First-principles data

compound	space group	theory	mean atomic volume [Å³ per atom]	experimental value
copper gallium oxide (CuGaO2)	#99	optB86b-vdW+U	12.6	CuGaO2 (R-3m): volume 11.32 Å³/atom (diffraction)